Calculated properties

- monoclinic AgNCO [No. 11], hydrogen substitutional on oxygen, sublattice concentration 1/8: HSE06+D3(BJ) calculated largest energy gap near the Fermi level 3.026 eV, calculated electronic gap between occupied and empty levels 1.366 eV, total magnetization of the cell 1 μB, largest local spin magnetic moment μ_spin 0.305 μB
- monoclinic MgMnBi2S4Cl2 [No. 12], neutral hydrogen in an interstitial position, supercell of 30 atoms: PBEsol (remark: not the ground state) calculated largest energy gap near the Fermi level 0.499 eV, calculated electronic gap between occupied and empty levels 0.499 eV
- monoclinic GaAlBN3 [No. 4], neutral missing gallium atom, supercell of 36 atoms: CAM-B3LYP calculated largest energy gap near the Fermi level 3.236 eV, calculated electronic gap between occupied and empty levels 3.056 eV, total magnetization of the cell 3 μB, largest local spin magnetic moment μ_spin 0.552 μB
- orthorhombic Cu2HgSiS4 [No. 31], titanium substitutional on mercury, sublattice concentration 1/4: DD-PBE0 (remark: doubtful) calculated largest energy gap near the Fermi level 0.663 eV
- NaLi2CrO4 [I-42m], Sr substituting for Na, 1 in 4: M06-SX (remark: doubtful) calculated largest energy gap near the Fermi level 1.109 eV
- orthorhombic ordered Cd0.375Zn0.625Se [No. 25], neutral zinc antisite on the cadmium site (site 2 of 3), supercell of 32 atoms: HSE06 calculated largest energy gap near the Fermi level 1.952 eV, calculated electronic gap between occupied and empty levels 1.952 eV
- trigonal LuPdAs [No. 157]: PBE0-1/3+SOC (remark: doubtful) calculated largest energy gap near the Fermi level 1.135 eV, calculated electronic gap between occupied and empty levels 1.135 eV
- monoclinic SnS (stannous sulfide) [No. 11], selenium substitutional on sulfur, sublattice concentration 1/16: HSE06 calculated largest energy gap near the Fermi level 0.667 eV, calculated electronic gap between occupied and empty levels 0.667 eV [lab value: undoped SnS (orthorhombic layered, Pnma): band gap = 1.15 eV (80 K, optical absorption)]
- orthorhombic GaAl3P2As2 [No. 35]: HSE06 calculated largest energy gap near the Fermi level 1.948 eV, calculated electronic gap between occupied and empty levels 1.948 eV
- monoclinic ScSnF5 [No. 15], neutral missing fluorine atom (next to 1 Sc and 1 Sn), supercell of 28 atoms: MS1 calculated largest energy gap near the Fermi level 2.175 eV, calculated electronic gap between occupied and empty levels 1.131 eV
- monoclinic Hf4S2Se5Te [No. 6]: HISS calculated largest energy gap near the Fermi level 0.725 eV, calculated electronic gap between occupied and empty levels 0.725 eV
- monoclinic K2NaInP2 [No. 15]: AM05 calculated largest energy gap near the Fermi level 1.250 eV, calculated electronic gap between occupied and empty levels 1.250 eV
- CaWO4 [I41/a]: M05-2X calculated largest energy gap near the Fermi level 9.238 eV, calculated electronic gap between occupied and empty levels 9.238 eV
- PbSn2SSe2 [I4/mmm], neutral Se vacancy, 30-atom cell: HSE06 (remark: doubtful: the cells may differ in a second way, such as a distortion that only some of them made, so their differences needn't come from the stated change) calculated largest energy gap near the Fermi level 0.316 eV, calculated electronic gap between occupied and empty levels 0.316 eV
- orthorhombic Lu3TaO7 [No. 20], lanthanum substitutional on lutetium (7-fold site), sublattice concentration 1/12: DD-RSH-CAM calculated largest energy gap near the Fermi level 6.456 eV, calculated electronic gap between occupied and empty levels 6.456 eV
- monoclinic Ga6AlP2As5 [No. 8], silicon substitutional on phosphorus (next to 1 Al and 3 Ga), sublattice concentration 1/6: HSE06 calculated largest energy gap near the Fermi level 1.783 eV, calculated electronic gap between occupied and empty levels 0.000 eV